DFT results

formula; symmetry; theory; result; experiment
PtCuAl; Pnma; r2SCAN meta-GGA; net moment 0.00 μB/atom; -
BaMg2Bi2; P-3m1; r2SCAN meta-GGA; electronic permittivity by r2SCAN 10.51; -
P2O5; I213; r2SCAN meta-GGA; "density 1.94 g/cm³; energy above competing phases 52 meV/atom; cohesive energy 5.06 eV/atom"; "P4O10 (amorphous): cohesive energy 1626.8 kcal/mol, or 5.0389 eV per atom (298 K, thermochemical); P4O10 (phase not stated): density 2300 kg/m³ (298 K)"
ordered MnSe0.25S0.75; P-43m; r2SCAN meta-GGA; "density 3.71 g/cm³; energy above competing phases 4 meV/atom; cohesive energy 4.11 eV/atom"; -
Pb(OH)2 (plumbous hydroxide); Cmc21; r2SCAN+rVV10; "density 6.61 g/cm³; energy above competing phases 76 meV/atom; cohesive energy 3.77 eV/atom"; Pb(OH)2 (phase not stated): density 5.69 g/cm³
LiCoCr4O8; F-43m; r2SCAN+U; calculated least direct gap 0.13 eV; -
K2AgCuF6; P4/mbm; r2SCAN meta-GGA; volume 14.9 Å³/atom; -
Li2FeAuAs2; P-4m2; r2SCAN meta-GGA; "density 6.45 g/cm³; energy above competing phases 125 meV/atom; cohesive energy 3.18 eV/atom"; -
CsYSe2; P63/mmc; DFT (PBE); "density 4.79 g/cm³; energy above competing phases -62 meV/atom; cohesive energy 4.28 eV/atom"; -
KMoBr4; P2/c; r2SCAN+rVV10; "density 3.91 g/cm³; cohesive energy 3.25 eV/atom"; -
RbBF4; F-43m; r2SCAN meta-GGA; energy of formation -3.22 eV/atom; RbBF4 (Pnma): formation enthalpy -1880 kJ/mol, or -3.247 eV/atom (298.15 K, National Bureau of Standards critical evaluation of thermochemical measurements)
pyrochlore Lu2Ti2O7; Fd-3m; r2SCANh; net moment 0.00 μB/atom; -
Bi2Sn5Te4Se4; P-3m1; HSE06 hybrid DFT; calculated band gap 0.22 eV; -
Y4Ag4O9; R3m; r2SCAN meta-GGA; "density 5.93 g/cm³; energy above competing phases 45 meV/atom; cohesive energy 5.45 eV/atom"; -
Na(HF)2F·H2O; C2/m; r2SCAN+rVV10; "density 1.68 g/cm³; energy above competing phases 30 meV/atom; cohesive energy 3.58 eV/atom"; -
Co3Be4B3; P63mc; DFT (PBE); volume 8.0 Å³/atom; -
LuNiSi; P-62m; r2SCAN meta-GGA; energy of formation -0.76 eV/atom; -
TiTcS2Br2; Imm2; HSE06 hybrid DFT; calculated least direct gap 1.52 eV; -
CrO2 (chromium(IV) oxide); Pbcn; r2SCAN+U; calculated band gap 0.00 eV; -
BaAl2O4 (barium aluminum oxide); P6322; AFQMC on cohesion (against r2SCAN); correction by AFQMC to the cohesive energy -0.04 eV per atom; -
Cu2IO6; P2/m; r2SCAN+rVV10; volume 10.7 Å³/atom; -
MnFeF6; P-3; r2SCAN+U; net moment 0.29 μB/atom; -
LuThPt2; C2/m; r2SCAN meta-GGA; calculated band gap 0.00 eV; -
Ta5Sb4; I4/m; DFT (PBE); net moment 0.00 μB/atom; -
K2AgAs; Cmcm; r2SCAN+rVV10; net moment 0.00 μB/atom; -
EuReMnB6; Imm2; DFT (PBE); calculated band gap 0.00 eV; -
InAlSi2O6; C2; r2SCAN meta-GGA; energy of formation -2.75 eV/atom; -
Li4TiTcO6; C2/m; r2SCAN meta-GGA; energy of formation -2.42 eV/atom; -
Ta2NiOs; P4/nmm; DFT (PBE); energy of formation -0.30 eV/atom; -
LiNbO3-type FeScO3; -; r2SCAN+U, at 0 K, by one route; spontaneous polarisation 103.6 μC/cm²; -
Cs4CrS4; I-43m; DFT (PBE); volume 66.1 Å³/atom; -
scheelite-type rubidium perrhenate; -; r2SCAN meta-GGA; volume 18.8 Å³/atom; -